Calculated properties

Crystal  Symmetry  System  Functional  Remark  Result  measured
AgTlTe  Pnma  +0.8% biaxial strain in the (001) plane  GGA-PBEsol  without LO-TO splitting  highest optical phonon frequency at Γ 142 cm-1  -
P4 Ru1  No. 20  -  LDA+U  -  ΘD (elastic) 638.8 K  -
rhombohedral BiFeO3  -  uniaxial strain ε = -0.5% along [0001]  r²SCAN  -  lowest ω_opt(Γ) (< 0 if imaginary) 81.87 cm-1  -
Sc2ZnGeO6  R3  -  r²SCAN  -  lowest ω_opt(Γ) (< 0 if imaginary) 105.0 cm-1; direction-averaged optical dielectric constant 4.278; mean long-wavelength refractive index 2.068; ne − no -0.046  -
In2 Pt3 Sr1  No. 191  -  SCAN  -  formation enthalpy -0.78 eV per atom  -
Mo4 Ta1  No. 87  (001) plane strained biaxially by +1.2%  r²SCAN  -  lowest ω_opt(Γ) (< 0 if imaginary) 149.8 cm-1  -
Mo3 S4 Se1 Te1  No. 8  at 2 gigapascals  HISS  -  calculated direct gap Eg,dir 2.021 eV  -
ordered SrCaMgSb0.5As0.5P  No. 8  -  r²SCAN  -  calculated E_gap 1.25 eV  -
Cd3S2Te  P63mc  -  PBEsol+D3(BJ)  -  V/N 27.2 Å^3/atom  -
CoNi2Ga3  P4/mmm  -  OFR2  -  V/N 11.6 Å^3/atom  -
Al1 Mn1  No. 221  (111) plane strained biaxially by -1%  LDA  without LO-TO splitting  highest optical phonon frequency at Γ 369 cm-1  -
cotunnite-type CaH2  -  -  TPSS  -  V/N 11.6 Å^3/atom  volume 12.25 Å³/atom (150 K, diffraction)
Ga1 Mo1 Nb1 Sc1  No. 35  -  LDA  -  near-Fermi-level density of states (DOS, window half-width ≈ 0.4 eV) 0.716 states/eV per atom  -
ordered In0.5Ga0.5S  No. 15  -  PET-OMat-S+D3(BJ) (machine-learned potential)  -  ΘD (elastic) 204.5 K  -
Ni1 Si4 Ti1  No. 123  (100) plane strained biaxially by -0.8%  r²SCAN  -  electron-phonon coupling strength λ 0.235; electronic mean free path ℓ at 300 K 11.02 nm  -
TiNiAl  P63/mmc  -  r²SCAN  -  lowest ω_opt(Γ) (< 0 if imaginary) 73.93 cm-1  -